Crystal & Symmetry & Functional & Remark & E$_{f}$ [eV per atom] & observed \\
\hline
ScGaS$_{3}$ & P2$_{1}$/m & SCAN+rVV10 & - & -1.50 & - \\
LiLaS2 & I41/amd & TPSS & doubtful: it includes the strain energy of another functional's geometry & -1.88 & - \\
Mg6Pd2Cu & P-3m1 & PBEsol & - & -0.33 & - \\
InGa5BAs7 & R3m & HSE06 & - & -0.27 & - \\
CdIn$_{2}$SiAs$_{2}$P$_{2}$ & Fmm2 & PET-OMAD-S (machine-learned potential) & - & -0.17 & - \\
ordered GeS$_{0.375}$Se$_{0.5}$Te$_{0.125}$ & R3m & PET-MAD-S 1.6 (machine-learned potential) & - & -0.15 & - \\
ordered Mg$_{0.8}$Zn$_{0.2}$Se & R3m & r2SCAN & - & -1.33 & - \\
ordered In$_{0.2}$Al$_{0.8}$As$_{0.6}$Sb$_{0.4}$ & Imm2 & LAK & doubtful: it includes the strain energy of another functional's geometry & -0.38 & - \\
Mg3HgS4 & P-43m & MACE-MPA-0 (machine-learned potential) & - & -1.10 & - \\
BaPt & R$\bar{3}$m & PBEsol & - & -0.63 & - \\
V$_{2}$Ru$_{2}$PtAu$_{3}$ & Fmmm & r2SCAN & doubtful & -0.06 & - \\
MoTaW4 & Cmmm & optB86b-vdW & - & -0.06 & - \\
Pb$_{2}$Hg$_{2}$ZnS$_{5}$ & I$\bar{4}$m2 & PBEsol & - & -0.33 & - \\
SrAg$_{2}$SiS$_{4}$ & I222 & PBEsol & - & -0.90 & - \\
TaTi2Mo5 & I4/mmm & PET-OMAD-S (machine-learned potential) & - & -0.10 & - \\
ZrWSSe$_{3}$ & P3m1 & PBEsol & doubtful: it includes the strain energy of another functional's geometry & -0.89 & - \\
Cu2SiS2Se & Imm2 & r²SCAN+D3(BJ) & doubtful: it includes the strain energy of another functional's geometry & -0.52 & - \\
ordered Ba$_{0.5}$Ca$_{1.5}$BeN$_{2}$ & Amm2 & r2SCAN & - & -0.97 & - \\
Ti$_{2}$Ga & Immm & LDA & doubtful: it includes the strain energy of another functional's geometry & -0.40 & Ti2Ga (P63/mmc): formation enthalpy = -117 kJ/mol (powder, 298 K, direct synthesis calorimetry) \\
CdAlSbSe & R3m & MACE-MPA-0+D3(BJ) (machine-learned potential) & - & -0.36 & - \\
Sn$_{2}$C & Fm$\bar{3}$m & r2SCAN & - & 1.50 & - \\
InGa$_{6}$P$_{5}$As$_{2}$ & R3m & HSE06 & - & -0.45 & - \\
tetragonal Br4 Cs2 I2 Mg1 Zn1 & I4/mmm & PBEsol & - & -1.43 & - \\
Ta$_{2}$NiAu & P4mm & revTPSS & doubtful: it includes the strain energy of another functional's geometry & -0.14 & - \\